Calculated properties

1. RuSi2 (Fm-3m): LDA theoretical band gap 0.00 eV
2. CuAu-ordered AlAs2Ga (P-4m2): PBEsol+D3 (remark: without LO-TO splitting) ω_max(Γ) 373 cm⁻¹
3. NNa2O6V (R32): PBEsol volume 13.7 A^3/atom
4. M'-type O4TaY, -1.5% biaxial strain parallel to (001): HSE06 theoretical min. direct gap 6.024 eV [measured: unstrained O4TaY (C2/c): band gap 5.0 eV (transmittance)]
5. Ba2O6SnTi (P4/mmm), +2% biaxial strain parallel to (001): PBEsol volume 13.7 A^3/atom
6. AlAs2In2Sb (Imm2): HSE06 theoretical band gap 0.79 eV
7. Si5C4Ge (Cm): PET-OMAD-S (machine-learned potential) Voigt–Reuss–Hill shear modulus 128.7 GPa, Young's modulus E in the Hill approximation 309.5 GPa
8. AlN3Sc2 (C2/m), -3% [100] uniaxial strain: PBEsol volume 10.2 A^3/atom
9. W2GeSi3 (Amm2): PW91 N(E) within ~0.2 eV of E_F 0.124 states/eV per atom
10. B8FeRe (C2/m): PET-OMat-S (machine-learned potential) lowest Γ-point phonon frequency excluding acoustic modes (imaginary reported as negative) 174.2 cm⁻¹
11. α-PbO (P4/nmm): LDA formation energy from the elements -1.29 eV per atom [measured: formation enthalpy -51.5 kcal/mol (litharge, 298 K)]
12. Ga2SSe (P63mc), +2% axial strain along [1-100] at fixed cross-section: mBJ theoretical band gap 1.97 eV
13. tetragonal O3W (P4/ncc), -1.5% biaxial strain parallel to (100): PBE theoretical band gap 1.00 eV [measured: unstrained O3W (P21/c): band gap 2.8 eV (approximate)]
14. InAl2N2As (I-4m2): PET-OMAD-S (machine-learned potential) lowest Γ-point phonon frequency excluding acoustic modes (imaginary reported as negative) 116.8 cm⁻¹
15. O3SbSc (R3m): LDA hole effective mass (harmonic mean over directions) 1.746 m₀
16. hexagonal BN, -1.6% [11-20] uniaxial strain: PBE (remark: doubtful: the cell may not be fully relaxed) theoretical band gap 3.55 eV [measured: unstrained BN (hexagonal, P63/mmc): band gap 5.8 eV (298 K)]
17. MoSSe, two-dimensional crystal, biaxial strain ε_∥ = +0.5%: PBE lowest Γ-point phonon frequency excluding acoustic modes (imaginary reported as negative) 199.2 cm⁻¹
18. Mn3O7Zn (R-3): PBE+U largest single-site spin moment (m_max) 3.180 Bohr magnetons
19. MoSSe4Te3W3 (Pm), +2.25% shear, axes [100] and [010]: PBE+D3(BJ) hole effective mass (harmonic mean over directions) 1.112 m₀, E_strained − E_unstrained 2.447 meV/atom, σ_shear 1.656 GPa
20. Si: CHGNet 0.3.0 (machine-learned potential) estimated Vickers hardness (empirical correlation) 6.342 GPa, isotropic aggregate V_P 7.418 km/s, speed of sound (shear waves, polycrystal) 4.282 km/s, Debye temperature from elastic wave velocities 518.3 K [measured: microindentation hardness 11.27 GPa, longitudinal speed of sound 8.99 km/s (single crystal), transverse speed of sound 5.34 km/s, Debye temperature 650 K (diamond)]
21. ZrTe2, sheet, -0.5% uniaxial strain along a shortest lattice vector: PBEsol (remark: without LO-TO splitting) ω_max(Γ) 216 cm⁻¹
22. Ge4NiPtRu2 (Pm), -2% [100] uniaxial strain: AM05 N(E) within ~0.4 eV of E_F 0.456 states/eV per atom
23. AlLuN4Sc2 (I-4m2): PBE volume 11.5 A^3/atom
24. N2SiZn (P3m1): LDA hole effective mass (harmonic mean over directions) 0.743 m₀
25. B2 GaRu (Pm-3m): PBE N(E) within ~0.2 eV of E_F 0.917 states/eV per atom, ⟨v_F⟩ 4.716 10⁵ m/s
26. Hf2Se6Sn (P-3m1): PBE+D3(BJ) volume 24.8 A^3/atom
27. SiZr2GeO8 (Pmm2), at 1 GPa: PBE+D3(BJ) theoretical band gap 1.69 eV
28. PbTi2SnO6 (P4/mmm), at 3 GPa: HSE06 theoretical min. direct gap 2.260 eV
29. HgI4Zn (P-4m2): PET-OMat-S+D3(BJ) (machine-learned potential) Voigt–Reuss–Hill shear modulus 6.91 GPa, Young's modulus E in the Hill approximation 17.91 GPa, C11 37.18 GPa, C12 3.18 GPa, C13 10.25 GPa, C33 16.12 GPa
30. AsBInSb (P3m1): PW91 (remark: without LO-TO splitting) ω_max(Γ) 564 cm⁻¹
31. Ag2CeGe2 (I4/mmm): LDA (VWN) magnetic moment 0.16 Bohr magnetons per atom [measured: saturation moment per atom 0.32 μB (in a saturating field, along a, 2 K, SQUID magnetisation at 70 kOe along [100])]
32. alpha-quartz O2Si (P3221): PW91 theoretical min. direct gap 6.020 eV [measured: O2Si (P42/mnm): optical gap 8.75 eV (single crystal, 290 K, optical absorption threshold)]